Task: estimate the HISS result for AlGa₄TlP₆ (space group P3m1).
Answer: calculated E_g^dir 2.004 eV, harmonic mean of the directional hole effective masses 0.313 m₀, arithmetic mean of the Voigt and Reuss shear moduli 55.19 GPa, modulus of elasticity (Hill average) 137.5 GPa, C11 171.2 GPa and C12 52.13 GPa

Q: What does mBJ give for MgCa₄Te₅ (space group Immm)?
A: The calculated E_g^dir is 2.421 eV.

Task: estimate the HSE06 result for Ca2Ag2SeTeF2 (space group P4mm).
Answer: calculated E_g^dir 1.795 eV

Q: What does HSE06 give for Zn6SeSTe4 (space group I222) (-1.6% biaxial strain in the (010) plane)?
A: The calculated E_g^dir is 1.287 eV, the E_strained − E_unstrained is 4.299 meV/atom and the mean biaxial stress (tension positive) is -1.845 GPa.

Q: What does HSE06 give for Sn₂K₂Se₅S (space group P1)?
A: The calculated E_g^dir is 2.158 eV.

Task: estimate the M11 result for GaSb₂O₄Br (space group P4/mmm).
Answer: calculated E_g^dir 7.229 eV and median optical transition energy E_med 11.58 eV

Task: estimate the HSE06 result for GaSc₃N₄ (space group Cmmm) (-1% biaxial strain in the (010) plane).
Answer: calculated E_g^dir 1.574 eV

Task: estimate the SCAN0 result for SnCdK₂S₄ (space group I4̄2m).
Answer: calculated E_g^dir 4.244 eV

Task: estimate the TASK result for SnAg₂GeBr₆ (space group R3).
Answer: calculated E_g^dir 3.908 eV

Task: estimate the HSE06 result for Sn₄Zn₃MgAs₈ (space group P1).
Answer: calculated E_g^dir 0.811 eV

Q: What does r2SCAN+D3(BJ)-ATM give for Bi₃S₃O₂ (space group I4/mmm) (+3% uniaxial strain along [100], other dimensions held)?
A: The calculated E_g^dir is 0.453 eV.

Q: What does HSE06 give for BiGa₄As₃ (space group P4̄3m)?
A: The calculated E_g^dir is 0.317 eV.

Q: What does HSE06+D3(BJ) give for TeSbBr (space group P3m1) (on the lattice of TeAsBr)?
A: The calculated E_g^dir is 1.079 eV.

Q: What does GW (G0W0@HSE06) give for 3R beta-CuCNS (space group R3m)?
A: The calculated E_g^dir is 3.919 eV.
Measurements on CuCNS (rhombohedral beta-CuCNS, R3m) find a smallest direct gap of 3.84 eV (film, UV-vis absorption).

Q: What does HSE06 give for Au₄Cs₄Se₂TeS (space group Imm2)?
A: The calculated E_g^dir is 2.795 eV.

Q: What does r2SCAN+D4 give for Ba₄SeTe₃ (space group Pmmm) (-2.4% biaxial strain in the (001) plane)?
A: The calculated E_g^dir is 1.862 eV.

Q: What does r2SCAN give for wurtzite ZnTe (space group P63mc) (+1.8% shear strain between [1-100] and [11-20])?
A: The calculated E_g^dir is 1.789 eV.
Measurements on ZnTe (P63mc) find a band gap of 2.3 eV (nanostructure, micro-photoluminescence of single nanowires at room temperature).

Task: estimate the LMBJ result for MgKAsCl₆ (space group P312) (on the lattice of KMgSbCl6).
Answer: calculated E_g^dir 4.234 eV

Q: What does HISS give for velikite (SnHgCu₂S₄)?
A: The calculated E_g^dir is 1.367 eV.
Experimentally, it has a band gap of 0.9 eV (powder, diffuse reflectance).

Task: estimate the PBE0 result for 2H-CuYO₂ (+1.6% biaxial strain in the (10-10) plane, other dimensions held).
Answer: calculated E_g^dir 4.883 eV

Task: estimate the LDA result for LuHBr₂ (space group P6₃/mmc).
Answer: calculated E_g^dir 3.330 eV

Q: What does GW (G0W0@r2SCAN) give for Ga₂TeSe (space group P6̄m2) (+1.2% uniaxial strain along [11-20])?
A: The calculated E_g^dir is 1.208 eV.
As measured, GaTe0.5Se0.5 (alloy, monoclinic, C2/m) has a band gap of 1.8 eV (nanostructure, photoluminescence).

Task: estimate the r2SCAN result for yttrium oxytelluride (space group I4/mmm) (+1.6% uniaxial strain along [100]).
Answer: calculated E_g^dir 2.588 eV

Task: estimate the evGW0@r2SCAN result for palladium diphosphide (space group C2/c) (-0.8% uniaxial strain along [001]).
Answer: calculated E_g^dir 0.942 eV

Q: What does M05 give for Bi₂BaS₄ (space group R3̄m)?
A: The calculated E_g^dir is 2.769 eV.

Q: What does DD-r2SCANH give for zinc-blende magnesium selenide (space group F4̄3m) (+0.75% biaxial strain in the (111) plane)?
A: The calculated E_g^dir is 4.369 eV.
When unstrained MgSe (zinc blende, F-43m) is measured, the band gap is 4.05 eV (300 K).

Q: What does SCAN0 give for wurtzite BeS (space group P63mc) (+1.5% biaxial strain in the (11-20) plane, other dimensions held)?
A: The calculated E_g^dir is 7.275 eV, the E_strained − E_unstrained is 5.109 meV/atom and the mean biaxial stress (tension positive) is 3.699 GPa.

Task: estimate the HSE06 result for germania (space group Ama2).
Answer: calculated E_g^dir 5.786 eV
In the lab, GeO2 (rutile, P42/mnm) shows a band gap of 4.68 eV.

Task: estimate the r2SCAN50 result for TaRbSCl₄ (space group C2).
Answer: calculated E_g^dir 6.381 eV

Q: What does HSE06 give for InLi₂BS₄ (space group I4̄)?
A: The calculated E_g^dir is 4.145 eV.

Task: estimate the LDA result for Al₃NP₂ (space group Imm2).
Answer: calculated E_g^dir 0.195 eV

Q: What does M08-HX give for magnesium sulfide (space group Pmmn) (on the lattice of MgSe)?
A: The calculated E_g^dir is 5.523 eV.